Within PBEsol, zirconium replacing scandium (Zr_Sc) (site 2 of 2) in LaO6RuSc2 (R3, No. 146) (12.5% Zr) is found to have a unit-cell parameter a of 5.460 Å, a cell parameter along the c axis of 14.45 Å, an average distance from the dopant site to its 6 nearest neighbors of 2.111 Å and a relative variation of the volume per atom of 0.602 %. Within PBEsol, P substituting for Ge (site 1 of 3) in Pb2Si3Ge5 (I-4m2) (20% P) is found to have a unit-cell parameter a of 4.122 Å, a cell parameter along the c axis of 28.88 Å, an average distance from the dopant site to its 4 nearest neighbors of 2.512 Å and a relative variation of the volume per atom of -1.453 %. Within PBEsol, C substituting for N (site 1 of 2) in β-Cr2N (P-31m) (1 in 9) is found to have a unit-cell parameter a of 4.731 Å, a cell parameter along the c axis of 4.354 Å, an average distance from the dopant site to its 6 nearest neighbors of 1.915 Å and a relative variation of the volume per atom of 0.366 %. HfPtSSe3 (Cm) was studied in PBE+D3(BJ), where its unit-cell parameter a equals 11.93 Å, its b lattice parameter equals 3.684 Å, its cell parameter along the c axis equals 6.042 Å, its mass per unit volume equals 8.175 g/cm³, its average nearest-neighbour interatomic distance equals 2.513 Å and its conventional unit cell angle β equals 100.7 deg. Within r²SCAN+rVV10, Ge3BrI5 (P3m1) is found to have a unit-cell parameter a of 4.188 Å and a cell parameter along the c axis of 20.48 Å. Tin replacing antimony (Sn_Sb) (next to 1 Se and 5 Te) in a sheet of Bi2Sb2SeTe5 (1 in 4) was studied in PBEsol, where its unit-cell parameter a equals 4.233 Å, its b lattice parameter equals 7.364 Å, its distance between the outermost atomic planes equals 7.462 Å, its average distance from the dopant site to its 6 nearest neighbors equals 3.029 Å and its per-atom area change ΔA/A_0 equals -0.089 %. Within PBE, Sb substituting for Ir in Ba2CaIrO6 (Fm-3m) (1 in 4) (remark: not the ground state) is found to have a unit-cell parameter a of 8.492 Å, an average distance from the dopant site to its 6 nearest neighbors of 2.010 Å and a relative variation of the volume per atom of 0.903 %. Cu substituting for Zn (site 3 of 3) in MgZnO2 (Cm) (11.1% Cu) was studied in r2SCAN, where its unit-cell parameter a equals 10.68 Å, its b lattice parameter equals 3.213 Å, its cell parameter along the c axis equals 9.141 Å, its average distance from the dopant site to its 4 nearest neighbors equals 1.986 Å and its relative variation of the volume per atom equals -0.094 %. Within PBEsol, Au2NdSi2 (I4/mmm, No. 139) (remark: not the ground state) is found to have a unit-cell parameter a of 4.266 Å, a cell parameter along the c axis of 10.19 Å, a mass per unit volume of 10.64 g/cm³, an average nearest-neighbour interatomic distance of 2.593 Å and a minimum nearest-neighbour distance of 2.323 Å. In experiments on it, a = 4.28, c = 10.17 Å (diffraction). Within PBE, a sheet of SSeTi is found to have a unit-cell parameter a of 3.478 Å and a distance between the outermost atomic planes of 2.960 Å. Within PBE, As4Cu6Hg3S12 (R3, No. 146) is found to have a unit-cell parameter a of 13.95 Å and a cell parameter along the c axis of 9.459 Å. Measurements on it find a = 13.75, c = 9.36 Å (diffraction). Within r2SCAN, nitrogen replacing oxygen (N_O) (1-fold site) in magnesium metavanadate (MgV2O6) (Amm2, No. 38) (1 in 24) is found to have a unit-cell parameter a of 5.147 Å, a b lattice parameter of 5.425 Å, a cell parameter along the c axis of 9.586 Å, an average distance from the dopant site to its nearest neighbor of 1.671 Å and a relative variation of the volume per atom of 0.349 %. Ti3Al5 (Pmmm) was studied in PBEsol, where its unit-cell parameter a equals 3.885 Å, its b lattice parameter equals 4.000 Å and its cell parameter along the c axis equals 8.054 Å. Within PBE+D3(BJ), tin replacing gallium (Sn_Ga) in GaIn3Se4 (P3m1, No. 156) (1 in 4) is found to have a unit-cell parameter a of 4.002 Å, a cell parameter along the c axis of 16.65 Å, an average distance from the dopant site to its 4 nearest neighbors of 2.765 Å and a relative variation of the volume per atom of 1.735 %. tetragonal diplatinum silicide was studied in PBEsol, where its unit-cell parameter a equals 3.930 Å and its cell parameter along the c axis equals 5.943 Å. In experiments on it, a = 3.948, c = 5.963 Å (diffraction). Within PBEsol, CoGe2NiSi2 (R3m, No. 160) is found to have a unit-cell parameter a of 3.873 Å, a cell parameter along the c axis of 18.99 Å, a mass per unit volume of 6.444 g/cm³, an average nearest-neighbour interatomic distance of 2.352 Å and a minimum nearest-neighbour distance of 2.330 Å.